| Crystal | Space group | System | experiment | Method | Result |
|---|---|---|---|---|---|
| Gd2Co2Al | No. 71 | - | - | r2SCAN | B0 79 GPa |
| CsErCdTe3 | Cmcm | - | - | r2SCAN+rVV10 | formation energy from the elements -1.3 eV atom⁻¹ |
| KLiS | No. 194 | - | - | HSE06 | calculated bandgap energy 3.9 eV |
| ScHf5 | P-62m | (11-20) surface | - | r2SCAN | surface energy 2.0 J/m2 |
| SrP2O6 | P21/c | - | SrP2O6 (amorphous): density 3.15 g/cm³ (melt-quenched glass) | r2SCAN0 | calculated direct gap Eg^dir 8.74 eV; ρ 3.30 g/cc; decomposition energy ΔEd (compound minus competing phases) -22 meV/atom |
| MnFe2Co3 | P4/mmm | (203) surface | - | r2SCAN | surface energy 2.8 J/m2 |
| Al2TeS2 | No. 109 | - | - | r2SCAN | average sound velocity vm 2.96 km s⁻¹; highest acoustic velocity v_max over all propagation directions 4.69 km s⁻¹; slowest speed of sound in any crystal direction 2.28 km s⁻¹; characteristic acoustic impedance of the polycrystalline material 14.0 MRayl; Cahill's glass limit of the phonon thermal conductivity at 300 K 0.59 W/m-K |
| ullmannite-type IrSbSe | - | - | - | r2SCAN | r2SCAN electronic dielectric constant 15.77 |
| Mn2V3O8 | No. 186 | - | - | r2SCAN+rVV10 | calculated bandgap energy 0.4 eV |
| Sc3AsTe3 | No. 214 | - | - | HSE06 | calculated bandgap energy 0.0 eV |
| Hf3N4 | No. 62 | - | Hf3N4 (cubic (c-Hf3N4), I-43d): density 13.06 g/cm³ | r2SCAN+rVV10 | ρ 11.70 g/cc; cohesive energy of the solid 7.55 eV atom⁻¹ |
| rock-salt GaTe | No. 225 | - | GaTe (C2/m): volume 29.94 Å³/atom (diffraction) | r2SCAN | cell volume per atom 25 Å3/atom |